Simulation summary

Task: estimate the MACE-MPA-0 (machine-learned potential) result for a neutral iodine vacancy in K2LaO6I (space group Fm-3m) (40 atoms per supercell, pure elements as reference).
Answer: formation energy E_f 12.16 eV

Q: What does LDA give for cubic chromium mononitride (remark: not the ground state)?
A: The net magnetization is 1.08 μB/atom.

Experimentally, TlCdBr3 (Pnma) has a volume of 29.86 Å³/atom (diffraction).
Q: What does r2SCAN give for TlCdBr3 (space group Pnma)?
A: The average volume per atom is 30.6 Å³/atom.

Task: estimate the r2SCAN result for Nb substituting for Ti in Ti2IrRhCo2Al2 (space group P-4m2) (1 in 8).
Answer: a 4.244 Å, unit-cell parameter c 5.998 Å, ⟨d⟩ from the doped site to its 8 NNs 2.613 Å and volume change per atom 0.964 %

Q: What does r2SCAN+SOC give for a (010)-oriented surface of La3Ru2Cu4 (space group C2/m) (d_slab = 8.4 Å)?
A: The work function φ is 3.31 eV.

Task: estimate the PET-MAD-S 1.6 (machine-learned potential) result for phosphorus replacing nitrogen (next to 4 Ti and 2 W) in Ti2W2N3 (space group I4/mmm) (1 out of 15).
Answer: ΔE_sub 4.30 eV

Task: estimate the HSE06 result for a neutral ruthenium vacancy in CeRu2P2 (space group I4/mmm) (25-atom host supercell).
Answer: near-Fermi-level density of states (DOS, window half-width ≈ 0.4 eV) 0.459 states/eV per atom

Task: estimate the HSEsol result for a (100)-oriented surface of ScMnRuSi2 (space group I-4m2) (d_slab = 3.9 Å).
Answer: near-Fermi-level density of states (DOS, window half-width ≈ 0.2 eV) 0.349 states/eV per atom, spin polarization P close to the Fermi level 40.25 % and largest local magnetic moment (spin contribution) 4.133 Bohr magnetons

Task: estimate the rev-vdW-DF2 result for a two-dimensional crystal of FeRhSe2 (space group P-4m2) (3 layers thick).
Answer: work function φ 4.08 eV

Task: estimate the HSE06 result for zinc replacing mercury (site 1 of 2) in ordered HgSn0.5Ge0.5As2 (space group I-4) (1 out of 8) (remark: doubtful: the k-points may have missed a band edge, or a crossing of bands).
Answer: theoretical gap between the highest occupied and lowest unoccupied levels 0.034 eV

Q: What does LDA give for tantalum replacing tungsten (site 2 of 3) in W3MoCrN5 (space group P3m1) (1 out of 12) (remark: doubtful: it includes the strain energy of another functional's geometry)?
A: The ΔE_sub is -2.22 eV.

Q: What does HSE06 give for Sn substituting for Ge in PdNiGe (space group P4/nmm) (1 in 8)?
A: The ΔE_sub is 0.55 eV.

Task: estimate the rigid-ion Morse (force field) result for a (001)-oriented surface of Mg2GeO4 (magnesium orthogermanate) (space group Fddd) (d_slab = 8.1 Å).
Answer: surface energy per unit area 1.24 J m⁻²

Q: What does LDA give for a (110)-oriented surface of Ti2NbZn3 (space group P4/mmm) (d_slab = 4.0 Å)?
A: The work function φ is 4.15 eV.

Q: What does PBEsol give for the (110) surface of Sc2RuNi (space group Fm-3m) (6.7 Å film)?
A: The surface energy per unit area is 1.90 J m⁻².

Task: estimate the r2SCAN+rVV10 result for palladium replacing copper in AgCu4Bi (space group F-43m) (1 out of 16).
Answer: near-Fermi-level density of states (DOS, window half-width ≈ 0.4 eV) 0.278 states/eV per atom

Q: What does HSE06 give for K2Li2TiSe4 (space group C222)?
A: The lowest photon energy hν with α ≥ 10 μm⁻¹ is 3.476 eV, the reflectivity at 589 nm is 14.28 %, the index of refraction n for 589 nm light is 2.215, the Im(ñ) at 589 nm is 0.000, the index of refraction n for 193 nm light is 2.179 and the Im(ñ) at 193 nm is 1.139.

Q: What does r2SCAN give for the (100) surface of Ca2Hf3O8 (space group C2/m) (10.5 Å film)?
A: The ionisation energy is 4.40 eV.

Q: What does PBEsol give for Mo substituting for Nb in Nb2Ni (space group I4/mcm) (1 in 16)?
A: The near-Fermi-level density of states (DOS, window half-width ≈ 0.4 eV) is 1.053 states/eV per atom.

Task: estimate the LDA (VWN) result for a (11-20)-oriented surface of La3BiS2 (space group P-3m1) (d_slab = 8.6 Å) (remark: doubtful: it includes the strain energy of another functional's geometry).
Answer: surface energy per unit area 1.06 J m⁻²

Task: estimate the MACE-MPA-0 (machine-learned potential) result for tungsten replacing tantalum in TaNb2Ru5 (space group Pbam) (1 out of 4).
Answer: ΔE_sub 1.03 eV

Q: What does HSE06 give for manganese replacing silicon in L12 trinickel silicide (1 out of 8) (remark: doubtful)?
A: The ΔE_sub is -0.28 eV.

Task: estimate the HSE06 result for sodium replacing aluminum (4-fold site) in Ca2Al2O5 (dicalcium aluminate) (space group Ima2) (1 out of 8).
Answer: theoretical maximum gap around the Fermi energy 3.296 eV, theoretical gap between the highest occupied and lowest unoccupied levels 1.263 eV and largest local magnetic moment (spin contribution) 0.622 Bohr magnetons

Task: estimate the PBEsol+DMFT result for a neutral Ge-on-Mn antisite (next to 3 Al, 2 Ge and 7 Mn) in Mn4AlGe (space group Pmc21) (24-atom cell).
Answer: max. long-lived d moment (PM state) 3.162 Bohr magnetons and max. d-shell μ_inst 3.408 Bohr magnetons

Task: estimate the vdW-DF-C09 result for Li substituting for Sb in rhombohedral Sb (space group R-3m) (1 in 32) (remark: doubtful: it includes the strain energy of another functional's geometry).
Answer: ΔE_sub 0.14 eV

Task: estimate the r2SCAN result for the (110) surface of V5Cr4 (space group I4/mmm) (6.1 Å film).
Answer: avg. NN distance rNN 2.452 Å, distance between the top and bottom atomic planes of the slab 4.005 Å and shortest interatomic contact 2.444 Å

Task: estimate the HSE06 result for Pd5Zn (space group C2/m).
Answer: near-Fermi-level density of states (DOS, window half-width ≈ 0.4 eV) 0.815 states/eV per atom

Q: What does HSE06 give for fluorine replacing carbon in HfNb2CN2 (space group I4mm) (1 out of 5)?
A: The near-Fermi-level density of states (DOS, window half-width ≈ 0.4 eV) is 0.268 states/eV per atom.

Task: estimate the HSEsol result for the (100) surface of Au3Cu7 (space group C2/m) (13.3 Å film).
Answer: theoretical bandgap 0.00 eV

Q: What does revTPSS give for NbMo3S2Se6 (space group P3m1)?
A: The near-Fermi-level density of states (DOS, window half-width ≈ 0.4 eV) is 0.234 states/eV per atom.

Task: estimate the mBEEF result for Zr2NiIr3 (space group R-3m).
Answer: average volume per atom 15.5 Å³/atom

Task: estimate the BEEF-vdW result for A15 Ta3Au.
Answer: near-Fermi-level density of states (DOS, window half-width ≈ 0.4 eV) 1.146 states/eV per atom